## SnVGe2 (P-4m2)
GGA-PBEsol results
V/N: 25.3 A^3/atom

## SnS2 (I-42d), +1.2% shear strain between [001] and [110]
revPBE results
electron effective mass: 0.31 m_e

## CoAuNi2Si4 (Pm), -1% biaxial strain in the (001) plane
GGA-PBEsol results
d_max from Au to its first coordination shell: 2.778 Å
strain along the (001) plane normal: 1.119 %

## ZrPtS4 (C2/m)
LDA results
remark: doubtful: it includes the strain energy of another functional's geometry
E_f: -1.12 eV per atom

## ordered SnSe0.75S0.25 (Pm-3m)
GGA-PBEsol results
theoretical VBM–CBM gap: 0.00 eV
experimental value: SnSe0.75S0.25 (alloy, Pnma): band gap = 0.94 eV (300 K)

## In2GaSe3 (indium gallium selenide), sheet, +1% uniaxial strain along a shortest lattice vector
WC results
conduction band minimum below the vacuum level: 4.07 eV

## cubic double perovskite barium magnesium tungstate
WC results
theoretical minimum vertical band gap: 2.920 eV

## stishovite (SiO2) (P42/mnm)
LDA results
theoretical VBM–CBM gap: 5.69 eV
experimental value: optical gap = 8.75 eV (single crystal, 290 K, optical absorption threshold)

## ordered In0.5Ga0.5S (R3m), on the lattice of InGaSe2
PBE+D3(BJ) results
theoretical minimum vertical band gap: 0.500 eV

## intermetallic TaNb5Bi6 (Cm)
LDA results
V/N: 22.0 A^3/atom

## Tl2BiAsSnS6 (P3)
SevenNet-l3i5 (machine-learned potential) results
V/N: 27.9 A^3/atom

## RuNiSi4 (ruthenium nickel silicide) (P4/mmm)
MACE-MPA-0 (machine-learned potential) results
remark: doubtful: it relaxed to a cell whose proportions differ from the given one's by over 8%
lowest optical phonon frequency at Γ (imaginary shown as negative): 93.12 cm^-1

## AlB2-type WB2 (P6/mmm)
r²SCAN results
θD from elastic constants: 562.9 K

## intermetallic Na2PtZn (P4/mmm)
GGA-PBEsol results
ρ: 6.663 g/cm³
mean nearest-neighbour (NN) spacing: 2.504 Å
unit-cell parameter a: 3.851 Å
cell length c: 5.148 Å
mean distance between the sodium site and the 10 closest atoms: 2.925 Å

## chromium dibromide (P4_2/mnm), at 3 GPa
LDA results
remark: doubtful
enthalpy relative to the C2/m phase: -0.720 meV atom⁻¹

## barium hydride fluoride (F-43m), on the lattice of SrHF
GGA-PBEsol results
mean nearest-neighbour (NN) spacing: 2.499 Å
mean distance between the barium site and the 8 closest atoms: 2.499 Å

## zinc telluride, +0.75% biaxial strain in the (001) plane
GGA-PBE results
elastic strain energy: 0.335 meV atom⁻¹
⟨σ∥⟩ (tension positive): 0.459 GPa

## ordered Ta0.5Nb0.5N (P321)
LDA results
electronic density of states near the Fermi level (within about 0.4 eV): 0.124 states/eV per atom

## intermetallic Hf3Ti2Ga3 (P6_3/mcm), -0.8% biaxial strain in the (0001) plane
PET-OMat-S (machine-learned potential) results
elastic strain energy: 2.239 meV atom⁻¹
⟨σ∥⟩ (tension positive): -2.488 GPa

## ordered In0.5Ga0.5N (Cm), -1.5% uniaxial strain along [010]
HSE06@PBE results
theoretical VBM–CBM gap: 1.31 eV
experimental value: In0.5Ga0.5N (alloy, wurtzite, P63mc): band gap = 1.75 eV (film, 295 K, optical absorption)

## ordered WSe1.5Te0.5 (P-6m2), P3m1 order with 15% unlike pairs
GLLB-SC results
hole eff. mass (directional harmonic avg.): 0.574 m_e

## MgMnTe2 (magnesium manganese telluride) (P-4m2)
LDA results
theoretical VBM–CBM gap: 1.64 eV

## intermetallic Zr3Ta3Ga4 (Amm2)
GGA-PBE results
unit-cell parameter a: 3.541 Å
cell length b: 10.11 Å
cell length c: 10.19 Å
ρ: 9.973 g/cm³
mean nearest-neighbour (NN) spacing: 2.645 Å
shortest Ga–X distance (X in the first shell): 2.487 Å

## rutile MgF2 (P42/mnm), -1.5% biaxial strain in the (001) plane
GGA-PBEsol results
theoretical minimum vertical band gap: 6.794 eV
experimental value: unstrained MgF2 (P42/mnm): band gap = 12.4 eV (reflectance)